Computed values

potassium chromium tin fluoride (K2CrSnF6) (#139) / r2SCAN+U / net magnetization 0.00 Bohr magnetons per atom
sodium lithium gold oxide (Na4LiAu3O4) (#31) / r2SCANh / net magnetization 0.00 Bohr magnetons per atom
cadmium cobalt technetium oxide (CdCoTc2O6) (#148) / r2SCAN+U / net magnetization 0.00 Bohr magnetons per atom
PSeU (#129) / DFT-r2SCAN (remark: the magnetic order is undecided) / net magnetization 0.83 Bohr magnetons per atom; vs experimental value: PSeU (I4/mmm): saturation moment per atom = 0.3433 μB (5 K, spontaneous moment from easy-axis magnetisation)